DFT results

C12H8N2O4 (#2) by rVV10 → calculated smallest direct gap 2.260 eV
B2CrMo (#38) by HSE06 → calculated band gap 0.0 eV
LaPd (P63/mmc) by BEEF-vdW → density of states within about 0.2 eV of the Fermi level 0.756 states/eV per atom, mean Fermi velocity 3.712 10⁵ m/s
HfO5SeZr (#6) by r2SCAN+D3(BJ) → mean distance from the O site to its first shell of neighbours 2.038 Å
FeO6Sr2Ta (#123), +2% biaxial strain in the (001) plane by N12-SX → largest spin moment on one atom 4.145 μB
ordered Mg0.5Cd0.5GeO2 (#25) by r2SCAN+D3(BJ) → onset of strong absorption (10 per μm) 1.708 eV, reflectance at 589 nm 28.55 %, refractive index at 589 nm 2.769, extinction coefficient at 589 nm 1.139, refractive index at 193 nm 1.830, extinction coefficient at 193 nm 0.972
CsMnO6Os (#162) by MS-PBEl (remark: doubtful: it includes the strain energy of another functional's geometry) → energy relative to the P312 order 156.7 meV/atom
Ga2La (#191), -2% uniaxial strain along [1-100] by r2SCAN → volume 24 Å³/atom; vs measured: unstrained Ga2La (P6/mmm): volume 23.72 Å³/atom (293 K, diffraction)
ordered NiVSi1.5Ge0.5 (#99) by optPBE-vdW → volume 13 Å³/atom
ordered Ba2CaSn0.5Ge0.5Te4 (#12) by r2SCAN → lattice constant a 16.39 Å, lattice constant b 9.436 Å, lattice constant c 9.483 Å, density 5.109 g/cm³, mean distance to the nearest neighbour 3.266 Å, β of the conventional cell 125.3 °
F2I2Rb2Sr (#139) by r2SCAN → volume 32 Å³/atom
ordered Sn0.25Ge0.5Si0.25Se2 (#81) by MACE-MPA-0 (machine-learned potential) → shear modulus (Hill average) 10.43 GPa, Young's modulus (Hill average) 25.84 GPa, elastic constant C11 29.18 GPa, elastic constant C12 1.90 GPa, elastic constant C13 15.53 GPa, elastic constant C33 32.34 GPa
Be2Si2P3Sb (C2), on the lattice of Be2Si2P3As by PBEsol → bulk modulus 110 GPa
CoTi (#62) by BEEF-vdW → density of states within about 0.2 eV of the Fermi level 0.883 states/eV per atom
AuNb4 (#69), +2.4% uniaxial strain along [001] by r2SCAN → lattice constant a 3.397 Å, lattice constant b 4.386 Å, lattice constant c 23.99 Å, density 10.56 g/cm³, mean distance to the nearest neighbour 2.774 Å, shortest distance from Au to its first shell of neighbours 2.774 Å
InGa2TeSe2, sheet, +1% uniaxial strain in its plane, at right angles to a shortest lattice vector by PET-OMAD-S (machine-learned potential) → energy relative to the unstrained cell 0.557 meV/atom, uniaxial stress, positive in tension 0.525 N/m
MnNbPd6 (#123) by PBEsol → density 11.13 g/cm³, mean distance to the nearest neighbour 2.738 Å, lattice constant a 5.504 Å, lattice constant c 3.874 Å, mean distance from the Nb site to its 12 nearest neighbours 2.741 Å
V2Hf2S5Se3 (Pm) by HSE06+D3(BJ) → calculated band gap 0.0 eV
Ge4Ni3 (#166), on the lattice of Ir3Ge4 by r2SCAN → mean distance to the nearest neighbour 2.502 Å, mean distance from the Ni site to its 8 nearest neighbours 2.578 Å
Ge3Ti4V (#140), -2.4% uniaxial strain along [110] by r2SCAN → lattice constant a 9.822 Å, lattice constant c 5.034 Å, density 6.297 g/cm³, mean distance to the nearest neighbour 2.564 Å, shortest distance from Ge to its first shell of neighbours 2.511 Å, longest distance from Ge to its first shell of neighbours 2.891 Å
RbPdF6 (R-3m) by SevenNet-l3i5 (machine-learned potential) → volume 17 Å³/atom
O3PbZn2 (#71) by SevenNet-l3i5 (machine-learned potential) (remark: without LO-TO splitting) → top optical phonon 486 cm-1
InN4TiZr4 (#8) by r2SCAN → density of states within about 0.2 eV of the Fermi level 0.379 states/eV per atom
AgAuZr6 (#200), on the lattice of Ti6AgAu by SG4 → calculated band gap 0.0 eV
CoCr3 (#63) by r2SCAN (remark: doubtful: it includes the strain energy of another functional's geometry) → energy of formation 0.2 eV/atom
LuMoN3 (#40) by PBEsol → volume 14 Å³/atom
Co3Ni2Pt (#156) by HISS → density of states within about 0.2 eV of the Fermi level 0.261 states/eV per atom, spin polarisation near the Fermi level -19.05 %, largest spin moment on one atom 2.098 μB
PdS6Br2 (P-1), +0.5% uniaxial strain along [001] by r2SCAN+rVV10 → calculated band gap 1.2 eV
LiNiO6I (P312) by TASK → calculated smallest direct gap 1.701 eV
CuP2U (#139), +4.5% biaxial strain in the (001) plane, other dimensions held by AM05 → net moment 0.4 μB/atom; vs measured: unstrained CuP2U (I4/mmm): saturation moment per atom 0.245 μB (single crystal, magnetisation)
AgNaO4PTl (#82), on the lattice of KNaTlPO4 by PBEsol → calculated band gap 2.3 eV
monoclinic NbTe2, +4.5% biaxial strain in the (010) plane, other dimensions held by r2SCAN → density of states within about 0.2 eV of the Fermi level 0.461 states/eV per atom, energy relative to the unstrained cell 22.68 meV/atom, mean in-plane stress, positive in tension 2.659 GPa